Relaxed structures from a DFT study of Cr on Bi's site in SrBi2Ta2O9 (Cmc21)

They can include metastable forms and reference structures, such as a clean host or a free molecule. Learned potentials proposed many of the starting structures, and made any amorphous part.

A periodic cell (Bi15CrO72Sr8Ta16, charge +3), relaxed in r2SCAN with forces of up to 0.30 eV/Å left:
112
Lattice="0 0 -11.1166 0 11.1055 -5.5583 12.5713 -2.7764 0" pbc="T T T"
O 10.491 8.402 -15.495
O 1.702 8.345 -15.425
O 6.219 8.579 -15.144
O 8.636 4.576 -14.104
O 3.946 7.377 -14.088
Ta 10.49 4.17 -14.001
O 0.018 6.682 -14.043
Ta 2.089 6.941 -13.993
Sr 0.003 9.714 -14.032
Bi 7.502 6.736 -13.526
Bi 4.907 9.473 -13.455
Bi 4.927 3.857 -13.345
O 10.441 2.683 -12.75
O 10.411 8.258 -12.751
O 2.216 5.436 -12.74
O 1.709 2.72 -12.644
O 10.885 5.501 -12.635
O 1.694 8.282 -12.632
O 6.319 5.334 -12.323
O 6.246 8.183 -12.316
O 5.87 2.321 -11.955
O 8.647 0.898 -11.396
O 0.013 9.998 -11.356
O 0.003 4.408 -11.327
O 8.644 6.484 -11.289
Ta 10.538 6.952 -11.255
O 3.96 9.28 -11.32
Sr 12.548 -1.423 -11.244
Ta 10.47 1.363 -11.24
Ta 2.093 4.117 -11.21
Sr 0.011 6.916 -11.221
Ta 2.112 9.715 -11.248
O 3.929 3.599 -11.125
Bi 7.499 -1.356 -10.944
Bi 7.737 4.543 -10.721
Bi 5.004 7.063 -10.69
Cr 5.3 1.993 -10.337
O 2.031 0.022 -9.977
O 6.009 0.538 -10.021
O 10.429 2.835 -9.968
O 2.105 5.613 -9.967
O 10.45 8.395 -9.961
O 10.897 0.015 -9.853
O 1.58 2.808 -9.862
O 10.916 5.599 -9.881
O 1.712 8.383 -9.862
O 6.279 2.995 -9.473
O 6.339 5.676 -9.53
O 6.284 8.418 -9.542
O 3.967 1.823 -9.214
O 8.656 4.618 -8.591
Ta 10.37 -1.345 -8.469
O 8.569 -0.931 -8.522
Ta 2.023 1.375 -8.525
O 12.57 3.917 -8.543
Sr -0.001 4.176 -8.453
Ta 10.513 4.183 -8.465
Ta 2.092 6.946 -8.468
O 3.964 7.276 -8.541
O 0.099 1.135 -8.43
Sr 0.004 9.719 -8.435
Bi 4.96 9.5 -7.982
Bi 7.59 6.774 -7.931
Bi 7.601 1.234 -7.772
Bi 4.99 4.143 -7.718
O 2.287 -0.079 -7.23
O 10.468 2.702 -7.203
O 2.126 5.465 -7.196
O 10.405 8.269 -7.179
O 10.882 -0.058 -7.094
O 1.931 2.71 -7.106
O 10.861 5.507 -7.078
O 1.68 8.255 -7.087
O 6.261 -0.124 -6.832
O 6.272 2.699 -6.707
O 6.277 5.51 -6.727
O 6.305 8.218 -6.742
O 8.631 1.045 -5.873
O 0.02 4.369 -5.812
O 12.546 7.156 -5.777
O 3.929 9.294 -5.832
Sr 0.029 1.411 -5.689
Ta 10.533 1.383 -5.688
O 4.008 3.936 -5.705
Ta 2.111 4.167 -5.665
O 8.618 6.551 -5.741
Sr 0.004 6.934 -5.66
Ta 10.481 6.92 -5.666
Ta 2.091 9.677 -5.692
Bi 7.48 -1.291 -5.231
Bi 4.974 7.154 -5.151
Bi 5.016 1.579 -5.07
Bi 7.527 4.37 -5.04
O 2.111 0.081 -4.429
O 10.49 2.837 -4.412
O 2.086 5.624 -4.395
O 10.879 0.049 -4.325
O 1.713 2.82 -4.318
O 10.884 5.577 -4.298
O 6.297 0.102 -4.053
O 6.242 5.727 -3.958
O 6.256 2.898 -3.818
O 12.559 -1.627 -2.989
O 8.643 -0.892 -3.021
O 3.935 1.752 -3.006
Ta 10.501 -1.374 -2.903
Ta 2.08 1.381 -2.891
Sr 0.013 4.164 -2.864
Bi 7.602 1.048 -2.403
O 2.078 -0.108 -1.658
O 10.904 -0.055 -1.531
O 6.366 -0.305 -1.353

A periodic cell (Bi15CrO72Sr8Ta16, charge +1, atomic moments summing to 1.8 μB), relaxed in r2SCAN with forces of up to 0.32 eV/Å left:
112
Lattice="0 0 -11.1166 0 11.1055 -5.5583 12.5713 -2.7764 0" pbc="T T T"
O 10.505 8.388 -15.502
O 1.681 8.327 -15.429
O 6.229 8.534 -15.101
O 8.638 4.554 -14.113
O 3.934 7.374 -14.085
Ta 10.489 4.17 -14.014
O 0.02 6.666 -14.038
Ta 2.096 6.931 -13.997
Sr 0.007 9.727 -14.025
Bi 7.492 6.764 -13.53
Bi 4.936 9.524 -13.49
Bi 4.952 3.841 -13.34
O 10.462 2.685 -12.753
O 2.225 5.428 -12.732
O 10.417 8.246 -12.749
O 1.725 2.715 -12.638
O 10.885 5.497 -12.635
O 1.687 8.269 -12.629
O 6.296 5.378 -12.317
O 6.253 8.212 -12.333
O 6.004 2.375 -12.073
O 8.652 0.968 -11.384
O 0.017 4.401 -11.331
O 8.639 6.495 -11.275
O 3.952 9.294 -11.325
Ta 2.1 9.704 -11.253
O 0.014 9.989 -11.349
Sr 12.554 -1.43 -11.239
Ta 10.489 1.366 -11.249
Ta 2.11 4.105 -11.212
Sr 0.006 6.91 -11.225
Ta 10.507 6.934 -11.249
O 3.953 3.582 -11.11
Bi 7.435 -1.089 -10.767
Bi 7.666 4.508 -10.688
Bi 5.016 7.128 -10.719
Cr 5.261 1.988 -10.393
O 1.947 -0.008 -9.969
O 10.453 2.833 -9.972
O 2.112 5.595 -9.965
O 10.466 8.392 -9.962
O 10.894 0.02 -9.858
O 1.595 2.798 -9.862
O 10.92 5.591 -9.874
O 1.705 8.366 -9.865
O 6.227 0.448 -9.744
O 6.312 5.71 -9.513
O 6.292 8.454 -9.549
O 6.302 3.004 -9.437
O 3.942 1.657 -9.137
O 8.656 4.599 -8.599
O 3.952 7.268 -8.556
Ta 10.424 -1.362 -8.465
O 8.605 -0.952 -8.529
Ta 2.09 1.369 -8.535
Ta 10.504 4.171 -8.463
O -0.001 6.67 -8.543
Ta 2.094 6.936 -8.47
O 0.063 1.15 -8.438
Sr 0.007 4.149 -8.433
Sr 12.57 6.942 -8.445
Bi 4.973 9.52 -7.982
Bi 7.514 1.261 -7.947
Bi 7.567 6.844 -7.922
Bi 5.015 4.165 -7.817
O 2.251 -0.093 -7.225
O 10.456 2.69 -7.196
O 2.126 5.46 -7.193
O 10.406 8.254 -7.188
O 10.87 -0.06 -7.078
O 1.915 2.692 -7.109
O 10.865 5.485 -7.078
O 1.678 8.247 -7.088
O 6.259 -0.099 -6.834
O 6.245 2.698 -6.75
O 6.253 8.206 -6.767
O 6.295 5.495 -6.748
O 8.622 1.011 -5.777
O 0.035 4.357 -5.806
O 8.628 6.521 -5.751
O 12.538 7.144 -5.81
O 3.921 9.309 -5.787
Sr 0.027 1.404 -5.694
Ta 10.471 1.365 -5.686
O 3.999 3.897 -5.718
Sr 12.569 4.128 -5.663
Ta 2.116 4.153 -5.67
Ta 10.481 6.92 -5.679
Ta 2.079 9.665 -5.693
Bi 7.518 -1.19 -5.231
Bi 4.991 7.171 -5.163
Bi 5 1.61 -5.125
Bi 7.538 4.375 -5.087
O 2.11 0.066 -4.424
O 10.505 2.838 -4.412
O 2.097 5.607 -4.388
O 10.903 0.039 -4.314
O 1.714 2.803 -4.317
O 10.897 5.578 -4.299
O 6.268 0.128 -4.05
O 6.266 5.724 -3.979
O 6.258 2.902 -3.865
O 8.638 -0.917 -3.035
O 0.002 1.139 -2.968
O 3.933 1.749 -3.015
Ta 10.472 -1.369 -2.91
Ta 2.082 1.37 -2.896
Sr 0.016 4.152 -2.88
Bi 7.498 1.146 -2.377
O 2.097 -0.113 -1.647
O 10.901 -0.063 -1.526
O 6.302 -0.254 -1.344

A periodic cell (Bi15CrO72Sr8Ta16, charge -1, atomic moments summing to 3.4 μB), relaxed in r2SCAN with forces of up to 0.28 eV/Å left:
112
Lattice="0 0 -11.1166 0 11.1055 -5.5583 12.5713 -2.7764 0" pbc="T T T"
O 10.446 8.43 -15.543
O 1.67 8.389 -15.407
O 6.288 8.396 -15.117
O 12.536 3.936 -14.11
O 8.609 4.566 -14.105
O 3.924 7.313 -14.123
Ta 10.457 4.192 -14.01
Ta 2.079 6.964 -14.02
Sr 12.57 6.976 -13.986
Bi 5.031 9.575 -13.573
Bi 5.003 3.967 -13.466
Bi 7.528 6.762 -13.548
O 10.448 2.69 -12.757
O 10.452 8.23 -12.759
O 2.014 5.503 -12.738
O 1.717 2.742 -12.611
O 10.86 5.495 -12.609
O 1.671 8.284 -12.626
O 6.343 2.699 -12.383
O 6.268 5.483 -12.339
O 6.276 8.243 -12.35
O 3.962 4.001 -11.395
O 8.595 1.017 -11.305
O 12.547 1.612 -11.27
O 8.613 6.575 -11.313
O 12.547 7.187 -11.295
O 3.924 9.35 -11.342
Sr 0.01 1.415 -11.187
Ta 10.443 1.39 -11.224
Sr 12.566 4.147 -11.207
Ta 2.132 4.172 -11.228
Ta 10.466 6.936 -11.225
Ta 2.083 9.713 -11.235
Cr 5.944 1.432 -10.907
Bi 5.015 7.121 -10.775
Bi 7.576 -1.278 -10.715
Bi 7.555 4.363 -10.747
O 10.421 2.884 -9.975
O 10.458 8.43 -9.974
O 2.11 0.069 -9.923
O 2.075 5.642 -9.944
O 10.838 0.072 -9.829
O 1.778 2.834 -9.824
O 10.869 5.616 -9.835
O 1.668 8.38 -9.845
O 6.289 0.042 -9.551
O 6.392 2.825 -9.556
O 6.253 5.647 -9.577
O 6.267 8.427 -9.558
O 8.613 -1.057 -8.563
O 12.541 -1.604 -8.533
O 12.54 3.915 -8.51
O 8.621 4.599 -8.549
O 3.926 7.358 -8.535
Ta 10.485 -1.374 -8.445
Ta 2.162 1.417 -8.438
Sr 12.569 1.392 -8.435
Ta 10.466 4.187 -8.445
Ta 2.089 6.973 -8.442
Sr 12.563 6.968 -8.425
O 3.957 1.758 -8.237
Bi 5.053 3.858 -8.1
Bi 7.551 1.195 -7.979
Bi 7.516 6.751 -7.974
Bi 5.013 9.568 -7.934
O 2.045 -0.075 -7.17
O 10.403 2.686 -7.201
O 2.097 5.485 -7.175
O 10.437 8.237 -7.212
O 1.633 2.739 -7.058
O 1.662 8.29 -7.062
O 10.837 -0.059 -7.048
O 10.869 5.497 -7.048
O 6.269 -0.106 -6.785
O 6.332 2.684 -6.781
O 6.243 5.449 -6.796
O 6.287 8.251 -6.766
O 3.923 3.751 -5.761
O 8.61 6.588 -5.783
O 3.922 9.296 -5.788
Sr 12.562 -1.392 -5.651
O 8.607 0.992 -5.741
Ta 10.456 1.389 -5.666
O 12.533 1.652 -5.746
Ta 2.092 4.146 -5.682
Ta 10.461 6.945 -5.677
O 12.561 7.217 -5.749
Ta 2.095 9.732 -5.665
Sr 12.563 4.163 -5.645
Bi 7.517 -1.234 -5.202
Bi 5.005 1.591 -5.232
Bi 7.513 4.335 -5.227
Bi 5.016 7.081 -5.213
O 2.082 0.074 -4.387
O 10.413 2.876 -4.413
O 2.087 5.626 -4.399
O 10.867 0.068 -4.27
O 1.656 2.832 -4.283
O 10.853 5.629 -4.28
O 6.255 0.083 -4.003
O 6.318 2.845 -4.029
O 6.27 5.649 -4.014
O 3.931 1.784 -3.052
O 8.608 -1.003 -3.001
O 12.561 -1.615 -2.94
Ta 10.46 -1.364 -2.89
Ta 2.097 1.416 -2.891
Sr 12.564 1.411 -2.855
Bi 7.534 1.223 -2.526
O 2.112 -0.068 -1.621
O 10.843 -0.058 -1.488
O 6.283 -0.037 -1.194

A periodic cell (Bi15CrO72Sr8Ta16, atomic moments summing to 2.7 μB), relaxed in r2SCAN with forces of up to 0.15 eV/Å left:
112
Lattice="0 0 -11.1166 0 11.1055 -5.5583 12.5713 -2.7764 0" pbc="T T T"
O 10.491 8.378 -15.506
O 1.684 8.328 -15.421
O 6.24 8.521 -15.107
O 8.638 4.539 -14.11
O 3.938 7.366 -14.101
Ta 10.487 4.169 -14.015
O 0.028 6.66 -14.03
Ta 2.105 6.925 -13.996
Sr 0.014 9.733 -14.014
Bi 7.498 6.774 -13.519
Bi 4.95 9.55 -13.507
Bi 4.983 3.859 -13.39
O 10.475 2.688 -12.743
O 2.243 5.427 -12.719
O 10.415 8.246 -12.744
O 1.702 2.712 -12.639
O 10.885 5.498 -12.634
O 1.696 8.261 -12.625
O 6.277 5.419 -12.309
O 6.256 8.229 -12.346
O 6.181 2.547 -12.145
O 8.646 1.001 -11.359
O 0.036 4.4 -11.325
O 8.63 6.531 -11.298
O 3.952 9.309 -11.33
Ta 2.096 9.701 -11.251
O 0.017 9.976 -11.341
Sr 12.558 -1.434 -11.223
Ta 10.488 1.362 -11.247
O 3.936 3.471 -11.15
Ta 2.104 4.093 -11.216
Sr 0.004 6.913 -11.222
Ta 10.481 6.926 -11.248
Bi 7.433 -1.071 -10.761
Bi 7.598 4.409 -10.708
Bi 5.021 7.146 -10.734
Cr 5.17 1.963 -10.467
O 1.989 0.005 -9.956
O 10.474 2.824 -9.963
O 2.153 5.573 -9.955
O 10.483 8.383 -9.957
O 10.895 0.023 -9.863
O 1.596 2.79 -9.852
O 10.907 5.584 -9.869
O 1.704 8.354 -9.865
O 6.194 0.384 -9.709
O 6.3 8.458 -9.556
O 6.299 5.705 -9.527
O 6.304 3.013 -9.449
O 3.948 1.72 -8.919
O 8.615 -0.957 -8.559
O 8.651 4.568 -8.578
O 3.951 7.283 -8.556
Ta 10.441 -1.372 -8.464
O 0.017 1.144 -8.451
Ta 2.128 1.385 -8.512
Ta 10.491 4.168 -8.463
O 0.011 6.662 -8.547
Ta 2.101 6.933 -8.466
Sr 0.003 4.142 -8.421
Sr 0 9.714 -8.447
Bi 7.46 1.283 -8.021
Bi 7.556 6.832 -7.954
Bi 4.997 9.55 -7.994
Bi 5.032 4.123 -7.902
O 2.212 -0.092 -7.207
O 10.464 2.693 -7.183
O 2.123 5.464 -7.178
O 10.425 8.244 -7.185
O 10.854 -0.057 -7.07
O 1.837 2.698 -7.089
O 10.883 5.482 -7.078
O 1.685 8.25 -7.083
O 6.252 -0.08 -6.836
O 6.298 5.484 -6.771
O 6.264 8.221 -6.785
O 6.249 2.702 -6.749
O 0.026 4.362 -5.78
O 8.636 6.511 -5.76
O 12.55 7.148 -5.793
O 3.928 9.307 -5.78
O 8.615 1.016 -5.74
Sr 0.015 1.393 -5.694
Ta 10.456 1.363 -5.683
O 3.982 3.847 -5.715
Ta 2.116 4.142 -5.67
Sr 0.004 6.897 -5.663
Ta 10.483 6.915 -5.681
Ta 2.087 9.669 -5.684
Bi 7.533 -1.151 -5.22
Bi 4.994 1.608 -5.159
Bi 5.004 7.168 -5.178
Bi 7.538 4.378 -5.129
O 2.114 0.053 -4.406
O 10.506 2.836 -4.4
O 2.099 5.599 -4.379
O 10.896 0.031 -4.306
O 1.706 2.795 -4.308
O 10.904 5.573 -4.296
O 6.259 0.134 -4.04
O 6.274 5.711 -3.989
O 6.263 2.897 -3.905
O 8.634 -0.978 -3.041
O 0.008 1.128 -2.962
O 3.936 1.756 -2.999
Ta 10.465 -1.377 -2.91
Ta 2.083 1.371 -2.895
Sr 0.009 4.148 -2.89
Bi 7.48 1.231 -2.363
O 2.106 -0.106 -1.632
O 10.893 -0.065 -1.52
O 6.267 -0.176 -1.323

A periodic cell (Bi15CrO72Sr8Ta16, charge +2, atomic moments summing to 0.9 μB), relaxed in r2SCAN with forces of up to 0.25 eV/Å left:
112
Lattice="0 0 -11.1166 0 11.1055 -5.5583 12.5713 -2.7764 0" pbc="T T T"
O 10.503 8.401 -15.501
O 1.688 8.34 -15.432
O 6.218 8.545 -15.114
O 8.634 4.57 -14.111
O 0.009 6.682 -14.052
O 3.934 7.37 -14.08
Ta 10.486 4.172 -14.011
Ta 2.084 6.944 -14.003
Sr 12.569 6.944 -14.031
Bi 7.5 6.729 -13.521
Bi 4.919 9.478 -13.469
Bi 4.927 3.855 -13.327
O 10.441 2.684 -12.761
O 10.417 8.249 -12.754
O 2.183 5.441 -12.749
O 1.719 2.723 -12.639
O 10.882 5.499 -12.637
O 1.684 8.283 -12.635
O 6.309 5.333 -12.317
O 6.247 8.185 -12.321
O 5.888 2.312 -11.925
O 8.649 0.923 -11.417
O 0.013 9.998 -11.355
O 12.552 1.63 -11.328
O 8.638 6.481 -11.275
Ta 10.513 6.938 -11.252
O 3.948 9.28 -11.324
Sr 12.552 -1.417 -11.242
Ta 10.479 1.372 -11.245
Ta 2.101 4.131 -11.216
Sr 0.004 6.917 -11.225
Ta 2.099 9.711 -11.249
O 3.939 3.728 -11.143
Bi 7.439 -1.18 -10.841
Bi 7.689 4.51 -10.669
Bi 5.002 7.085 -10.698
Cr 5.337 1.898 -10.329
O 1.989 0.006 -9.973
O 10.411 2.842 -9.974
O 2.07 5.623 -9.97
O 10.457 8.395 -9.966
O 10.882 0.021 -9.851
O 1.612 2.812 -9.864
O 10.918 5.596 -9.877
O 1.702 8.382 -9.86
O 6.222 0.46 -9.809
O 6.283 8.435 -9.552
O 6.311 5.687 -9.502
O 6.323 2.973 -9.411
O 3.98 1.706 -9.23
O 8.653 4.625 -8.586
O 3.952 7.268 -8.555
Ta 10.388 -1.355 -8.466
O 8.579 -0.954 -8.517
Ta 2.044 1.37 -8.536
O 12.556 3.906 -8.537
Ta 10.507 4.179 -8.46
Ta 2.088 6.943 -8.469
O 0.092 1.15 -8.439
Sr 0.008 4.163 -8.442
Sr 12.569 6.944 -8.441
Bi 4.975 9.516 -7.99
Bi 7.582 6.825 -7.914
Bi 7.582 1.259 -7.835
Bi 5.029 4.161 -7.797
O 2.276 -0.078 -7.232
O 10.448 2.691 -7.204
O 2.123 5.465 -7.197
O 10.402 8.26 -7.19
O 10.879 -0.064 -7.089
O 1.94 2.701 -7.116
O 10.86 5.497 -7.074
O 1.672 8.253 -7.089
O 6.262 -0.117 -6.847
O 6.275 8.224 -6.751
O 6.269 2.703 -6.713
O 6.289 5.507 -6.735
O 8.633 1.008 -5.808
O 0.029 4.359 -5.815
O 12.54 7.159 -5.796
O 3.924 9.316 -5.81
Sr 0.03 1.411 -5.69
Ta 10.502 1.372 -5.688
O 4.009 3.914 -5.707
Sr 12.569 4.139 -5.662
Ta 2.127 4.162 -5.671
O 8.62 6.543 -5.747
Ta 10.479 6.923 -5.673
Ta 2.083 9.674 -5.702
Bi 7.495 -1.257 -5.266
Bi 4.979 7.165 -5.165
Bi 5.016 1.607 -5.093
Bi 7.525 4.367 -5.063
O 2.114 0.081 -4.43
O 10.492 2.839 -4.416
O 2.092 5.62 -4.397
O 10.9 0.046 -4.318
O 1.717 2.814 -4.318
O 10.885 5.583 -4.301
O 6.294 0.104 -4.074
O 6.241 5.717 -3.964
O 6.267 2.891 -3.823
O 12.565 -1.631 -2.978
O 8.647 -0.897 -3.045
O 3.94 1.751 -3
Ta 10.501 -1.373 -2.91
Ta 2.087 1.381 -2.895
Sr 0.015 4.165 -2.875
Bi 7.603 1.042 -2.448
O 2.085 -0.106 -1.656
O 10.898 -0.062 -1.532
O 6.343 -0.264 -1.381

A periodic cell (Bi15CrO72Sr8Ta16, charge +3), relaxed in r2SCAN with forces of up to 0.26 eV/Å left:
112
Lattice="0 0 -11.1166 0 11.1055 -5.5583 12.5713 -2.7764 0" pbc="T T T"
O 1.764 8.368 -15.453
O 10.485 8.439 -15.546
O 6.281 8.488 -15.136
O 12.566 3.971 -14.166
O 8.665 4.61 -14.165
O 3.988 7.197 -14.053
Ta 10.522 4.184 -14.032
Ta 2.094 6.987 -14.031
Sr 0.014 9.713 -14.048
Bi 4.886 4.4 -13.772
Bi 7.605 6.777 -13.568
Bi 5.015 9.457 -13.452
O 10.492 2.675 -12.803
O 1.962 5.519 -12.767
O 10.466 8.227 -12.798
O 1.73 2.747 -12.664
O 1.709 8.316 -12.666
O 10.907 5.488 -12.644
O 6.365 5.328 -12.477
O 6.32 8.168 -12.308
O 4.01 4.117 -11.608
O 8.667 0.945 -11.432
Sr 0.037 1.405 -11.251
O 4.51 1.383 -11.347
Ta 10.514 1.384 -11.25
O 12.569 1.586 -11.27
Ta 2.198 4.171 -11.286
O 8.651 6.465 -11.339
Ta 10.554 6.941 -11.26
O 3.973 9.295 -11.328
O 0.01 9.984 -11.333
Sr 0.044 6.902 -11.239
Ta 2.13 9.717 -11.241
Bi 7.537 -1.283 -10.887
Bi 7.711 4.518 -10.743
Bi 5.003 7.076 -10.677
O 2.071 0.03 -9.964
O 10.437 2.88 -10.021
O 2.122 5.629 -9.979
O 10.44 8.423 -10.013
Cr 5.195 1.467 -9.944
O 1.871 2.815 -9.884
O 10.919 5.614 -9.879
O 1.71 8.373 -9.881
O 10.863 0.038 -9.85
O 6.136 2.821 -9.779
O 6.207 0.144 -9.653
O 6.333 5.649 -9.562
O 6.304 8.428 -9.544
O 4.076 1.551 -8.674
O 8.65 4.611 -8.64
O 3.985 7.302 -8.571
Ta 10.405 -1.351 -8.474
O 8.59 -0.982 -8.479
O 0.076 1.173 -8.536
Ta 1.995 1.369 -8.496
Sr 0.054 4.176 -8.51
Ta 10.52 4.183 -8.479
O 0.001 6.693 -8.539
Ta 2.123 6.959 -8.483
Sr 0.035 9.722 -8.447
Bi 7.614 6.802 -7.956
Bi 5.056 9.608 -7.997
Bi 7.715 1.192 -7.769
Bi 5.074 4.11 -7.777
O 10.421 2.668 -7.259
O 2.175 -0.066 -7.196
O 2.15 5.483 -7.211
O 10.444 8.251 -7.238
O 10.921 -0.07 -7.101
O 1.841 2.729 -7.11
O 10.861 5.497 -7.088
O 1.719 8.283 -7.106
O 6.327 -0.154 -6.815
O 6.38 2.722 -6.764
O 6.287 5.541 -6.765
O 6.345 8.277 -6.765
O 8.667 0.987 -5.82
O 4.019 3.918 -5.772
O 0.029 4.423 -5.836
O 8.632 6.582 -5.789
O 3.978 9.332 -5.833
O 0.004 9.956 -5.791
Sr 0.046 1.395 -5.678
Ta 10.569 1.391 -5.705
Ta 2.119 4.181 -5.695
Ta 10.502 6.947 -5.692
Sr 0.029 6.975 -5.686
Ta 2.138 9.724 -5.726
Bi 7.544 -1.31 -5.252
Bi 5.019 7.213 -5.248
Bi 5.081 1.613 -5.067
Bi 7.621 4.376 -5.105
O 10.473 2.866 -4.463
O 2.134 0.077 -4.419
O 2.11 5.612 -4.405
O 10.931 0.074 -4.329
O 1.714 2.831 -4.338
O 10.877 5.624 -4.322
O 6.35 0.1 -4.053
O 6.289 5.738 -4.028
O 6.275 3.001 -3.866
O 3.973 1.818 -3.082
O 8.688 -0.894 -3.038
O 0.009 1.149 -3.009
Ta 10.577 -1.375 -2.923
Ta 2.156 1.428 -2.913
Sr 0.038 4.203 -2.872
Bi 7.761 1.002 -2.49
O 2.117 -0.066 -1.664
O 10.917 -0.061 -1.54
O 6.438 -0.192 -1.345

A periodic cell (Bi15CrO72Sr8Ta16, charge +3), relaxed in r2SCAN with forces of up to 0.46 eV/Å left:
112
Lattice="0 0 -11.1166 0 11.1055 -5.5583 12.5713 -2.7764 0" pbc="T T T"
O 10.491 8.41 -15.508
O 1.755 8.35 -15.395
O 6.303 8.546 -15.211
O 0.067 6.679 -14.06
O 4.002 7.342 -14.089
Ta 10.488 4.175 -13.976
O 8.657 4.587 -14.009
Ta 2.113 6.948 -13.986
Sr 0.053 9.746 -13.995
Bi 7.636 6.738 -13.515
Bi 4.986 9.442 -13.434
O 10.539 2.679 -12.719
O 2.233 5.455 -12.698
O 10.401 8.236 -12.728
O 1.795 2.725 -12.601
O 10.93 5.494 -12.604
O 1.73 8.268 -12.599
O 6.117 2.602 -12.407
O 6.348 5.384 -12.406
O 6.316 8.178 -12.302
O 8.632 0.96 -11.337
O 0.102 4.391 -11.258
O 8.652 6.449 -11.332
O 12.564 7.169 -11.27
O 3.99 9.332 -11.343
Ta 10.431 1.345 -11.214
Sr 0.053 1.352 -11.157
Ta 2.008 4.168 -11.199
Sr 0.014 6.94 -11.19
Ta 10.567 6.943 -11.223
Ta 2.128 9.698 -11.207
O 4.053 3.697 -11.141
Bi 7.742 -1.683 -11.022
O 4.477 1.019 -10.967
Cr 5.161 2.428 -11.031
Bi 7.768 4.489 -10.782
Bi 5.035 7.064 -10.684
O 10.492 2.844 -9.968
O 2.103 0.018 -9.86
O 2.179 5.609 -9.928
O 10.45 8.404 -9.945
O 10.922 0.06 -9.838
O 1.792 2.795 -9.805
O 10.886 5.6 -9.831
O 1.719 8.353 -9.835
O 6.172 2.676 -9.734
O 6.35 5.608 -9.61
O 6.315 8.389 -9.521
O 8.632 -0.955 -8.6
O 8.649 4.54 -8.618
O 12.556 -1.615 -8.467
O 0.009 6.688 -8.502
O 3.992 7.32 -8.523
Ta 10.489 -1.365 -8.439
Ta 2.176 1.405 -8.4
Sr 0.017 4.148 -8.405
Ta 10.528 4.156 -8.441
Ta 2.135 6.964 -8.416
Sr 0.046 9.721 -8.397
O 3.96 1.787 -8.129
Bi 7.578 6.67 -8
Bi 5.045 9.552 -7.926
Bi 7.755 1.158 -7.789
Bi 4.979 3.887 -7.818
O 10.431 2.673 -7.192
O 2.138 5.472 -7.156
O 10.5 8.252 -7.165
O 2.066 -0.091 -7.12
O 1.719 8.277 -7.054
O 10.867 -0.049 -7.04
O 1.651 2.746 -7.029
O 10.837 5.483 -7.037
O 6.349 -0.152 -6.828
O 6.311 5.423 -6.753
O 6.342 8.154 -6.772
O 6.43 2.697 -6.743
O 8.641 1.014 -5.823
O 3.983 3.781 -5.791
O 3.963 9.228 -5.806
Sr 0.032 1.37 -5.659
Ta 2.103 4.141 -5.66
O -0.001 4.449 -5.716
O 8.616 6.712 -5.727
O 0.026 9.924 -5.724
Ta 10.552 1.392 -5.639
Ta 10.512 6.92 -5.643
Sr 0.04 6.97 -5.623
Ta 2.142 9.73 -5.639
Bi 7.596 4.327 -5.26
Bi 7.55 -1.317 -5.187
Bi 5.08 1.504 -5.176
Bi 4.972 7.168 -5.199
O 2.111 0.031 -4.352
O 10.45 2.857 -4.379
O 2.176 5.594 -4.359
O 10.893 0.06 -4.273
O 1.708 2.815 -4.28
O 10.883 5.589 -4.263
O 6.328 0.058 -4.008
O 6.317 2.952 -4.044
O 6.293 5.65 -3.994
O 3.985 1.751 -3.125
O 8.685 -0.962 -2.953
O 0.022 1.159 -2.956
Ta 10.571 -1.391 -2.869
Ta 2.169 1.401 -2.877
Sr 0.039 4.166 -2.862
Bi 5.112 4.191 -2.709
Bi 7.659 0.981 -2.372
O 2.133 -0.074 -1.589
O 10.936 -0.046 -1.48
O 6.492 -0.352 -1.19
